formula  symmetry  case  experimental value  functional  remark  result
Pd2CrO6  C2/m  isolated sheet, 3 layers thick  -  rVV10  -  maximum spin magnetic moment on a single atom 1.787 μB
FeV3Hf2  R-3m  -  -  DFT (LDA)  -  N(E) within ~0.4 eV of E_F 1.041 states/eV per atom
Cu2Ni3Ru2  R-3m  Au dopant on a Ni site (next to 12 Ni), with 8.33% gold  -  DFT-PBEsol  -  length of lattice vector a 2.594 angstrom; c 43.25 angstrom; mean dopant–neighbour distance over the 12 closest atoms 2.569 angstrom; ΔV_atom/V_atom 1.807 %
Mo3Hf2Ge4  P2_1/c  As dopant on a Ge site (next to 1 Ge, 3 Hf and 5 Mo), site fraction 1/16  -  DFT-HSE06  -  N(E) within ~0.4 eV of E_F 0.492 states/eV per atom
rock-salt NbC  Fm-3m  Sc substituting for Nb, 1 in 16  -  DFT-PBEsol  -  N(E) within ~0.4 eV of E_F 0.354 states/eV per atom
Ga2Ti6C  Fm-3m  Al dopant on a Ga site, site fraction 1/8  -  DFT-r2SCAN  -  N(E) within ~0.4 eV of E_F 0.907 states/eV per atom; near-E_F spin polarization -13.16 %; total magnetization of the cell 12.21 μB; maximum spin magnetic moment on a single atom 0.319 μB
CaMg4Rh  Pmma  -  -  DFT-HSE06  -  N(E) within ~0.4 eV of E_F 0.440 states/eV per atom
Ge6SiC  P1  neutral vacancy on the Ge sublattice (site 1 of 6), 32 atoms per supercell, pure elements as reference  -  DFT-r2SCAN  doubtful: it includes the strain energy of another functional's geometry  E_f 2.0 eV
SnSi2  Pm  neutral Si vacancy (site 3 of 8), 24-atom cell, Sn-rich  -  SevenNet-0 (machine-learned potential)  -  E_f 1.0 eV
Ag3K3Sb2  R-3m  -  -  HISS+SOC  -  computed widest band gap in the vicinity of the Fermi level 1.835 eV; computed occupied-unoccupied gap 1.835 eV
SnZrTe4  Imma  -  -  OFR2  -  computed band gap 0.0 eV
CuPd3Mn2  P4/mmm  -  -  MACE-MPA-0 (machine-learned potential)  not the ground state  atomic volume 15 Å3/atom
La8Ge5As  I-4  neutral C interstitial, 28-atom cell, from the pure elements  -  optB88-vdW  doubtful: it includes the strain energy of another functional's geometry  E_f 1.3 eV
Cd3MgPo4  I-42m  -  -  r2SCANh  -  computed widest band gap in the vicinity of the Fermi level 0.724 eV; computed occupied-unoccupied gap 0.724 eV
G-phase Al16Ni7Ti6  -  Ge dopant on an Al site (12-fold site), site fraction 1/16  -  DFT-HSE06  -  substitution energy 0.1 eV
CdMg2S2Se(010) surface  Cmc2_1  3.6 Å slab  -  HISS  -  computed band gap 4.4 eV
PdGe3P2  P1  -  -  PET-MAD-S 1.6 (machine-learned potential)  -  atomic volume 19 Å3/atom
YNi6Ge6  P6/mmm  (10-11) surface, 3.8 Å film  -  DFT-HSE06  doubtful: it includes the strain energy of another functional's geometry  surface energy γ 1.4 J/m2
rhombohedral CrCl3  R-3  -  ordered moment = 2.86 μB (for Cr, at 5.5 K, by neutron diffraction, on a single crystal)  r2SCAN+rVV10  -  maximum spin magnetic moment on a single atom 2.955 μB
Bi2AcLi2Rb  P-3m1  -  -  DFT-PBEsol  -  softest optical mode frequency at q = 0 (negative if unstable) 52.06 cm⁻¹
AlFe2B2 MAB phase  -  Ni dopant on a Fe site, site fraction 1/10  -  optB88-vdW  -  N(E) within ~0.4 eV of E_F 0.478 states/eV per atom; near-E_F spin polarization -1.71 %; total magnetization of the cell 9.721 μB; maximum spin magnetic moment on a single atom 1.234 μB
ScAsTe(100) surface  P4/nmm  9.7 Å slab  -  DFT-PBEsol  -  surface energy γ 1.0 J/m2
RhCa2(111) surface  Fm-3m  11.8 Å slab  -  optB86b-vdW  -  E_vac − E_F 2.8 eV
SnHgCu2S3Te  Cm  P dopant on a S site (site 2 of 2), site fraction 1/12  -  DFT-HSE06  -  N(E) within ~0.4 eV of E_F 0.236 states/eV per atom